zinc-blende InAs, -2% (001) biaxial strain
functional: DFT (PBEsol)
density: 5.691 g cm⁻³
average nearest-neighbor distance: 2.621 angstrom
distance from indium to the closest atom in its first coordination shell: 2.621 angstrom
longest In bond length in the first coordination shell: 2.621 angstrom
(001) out-of-plane strain: 2.219 %
expt.: unstrained InAs (F-43m): density 5.68 g/cm³ (300 K)

Sr2TiPbO6 (P4/mmm), lattice fixed to that of Ba2TiPbO6
functional: RPBE
calculated Eg: 0.00 eV

anatase HfO2
functional: SevenNet-0 (machine-learned potential)
second-order elastic constant C44: 30.06 GPa
polycrystalline Poisson's ratio ν (Hill average): 0.374
longitudinal wave velocity of the polycrystalline aggregate: 5.397 km s⁻¹
speed of sound (shear waves, polycrystal): 2.422 km s⁻¹
θD^el: 335.7 K
expt.: HfO2 (P21/c): Debye temperature 484 K (polycrystal, from elastic constants, from sonic-resonance elastic moduli); HfO2 (phase not stated): Poisson's ratio 0.25 (bulk value)

SiGe7 (P-43m), -2% (110) biaxial strain
functional: Tersoff (force field)
min. optical phonon freq. at Γ (imag. as negative): 155.3 cm-1

rock-salt SrTe (Fm-3m), -3.6% (111) biaxial strain
functional: PBE0
calculated lowest direct band-gap energy E_dir: 3.632 eV
expt.: unstrained SrTe (Fm-3m): smallest direct gap 3.6 eV (optical spectroscopy)

Ga3AlN3Sb (P3m1)
functional: DFT (PBEsol)
density of states N(E) averaged over approximately EF ± 0.2 eV: 0.152 states/eV per atom

Fe2Mn2Ni (I4mm)
functional: DFT (PBEsol)
remark: not the ground state
calculated Eg: 0.00 eV

TiSi3O8 (C2)
functional: DFT (PBE)
formation energy: -2.72 eV atom⁻¹

TaNbN2 (Cm), ε = +2.4% along [001], all other strain components zero
functional: DFT (LDA)
calculated Eg: 0.00 eV

antifluorite Rb2O (Fm-3m)
functional: DFT (PBEsol)
density: 4.126 g cm⁻³
average nearest-neighbor distance: 2.902 angstrom
lattice constant a: 6.701 angstrom
mean distance d_avg of the 8 nearest atoms from the O site: 2.902 angstrom
expt.: density 4 g/cm³, a = 6.742 Å (cubic)

rutile CrO2 (P42/mnm), +1.5% uniaxial strain along [001], other dimensions held
functional: DFT (LDA)
total magnetic moment per atom: 0.67 μB per atom
expt.: unstrained CrO2 (P42/mnm): saturation moment per atom 0.667 μB (0 K)

macedonite (PbTiO3), 7.5 GPa
functional: DFT (PBEsol)
lattice constant a: 3.861 angstrom
c-axis length: 3.936 angstrom
density: 8.576 g cm⁻³
average nearest-neighbor distance: 2.017 angstrom
distance from lead to the closest atom in its first coordination shell: 2.564 angstrom
longest Pb bond length in the first coordination shell: 2.740 angstrom
expt.: PbTiO3 (macedonite, tetragonal, P4mm) at ambient pressure: density 7.82 g/cm³ (natural mineral); PbTiO3 (tetragonal perovskite, P4mm) at ambient pressure: a = 3.903, c = 4.154 Å (293 K)

hexagonal BN, +0.75% (0001) biaxial strain
functional: GFN1-xTB (tight binding)
remark: without LO-TO splitting
maximum zone-center phonon frequency (no LO-TO splitting): 1211 cm-1
expt.: unstrained BN (hexagonal, AA' stacking, P63/mmc): highest zone-centre phonon 1367 cm⁻¹ (infrared spectroscopy)

WO3 (Pm-3m), +0.5% biaxial strain in the (001) plane
functional: GW (G0W0@PBE)
calculated lowest direct band-gap energy E_dir: 2.178 eV
expt.: unstrained WO3 (P21/c): smallest direct gap 3.5 eV (direct optical gap, photoelectrochemical)

AuBr (Fm-3m)
functional: r2SCAN+D3(BJ)
V/N: 23.5 A^3/atom
expt.: AuBr (I41/amd): volume 27.85 Å³/atom (diffraction)

CoNiAl2 (Fm-3m)
functional: EAM (force field)
min. optical phonon freq. at Γ (imag. as negative): 167.4 cm-1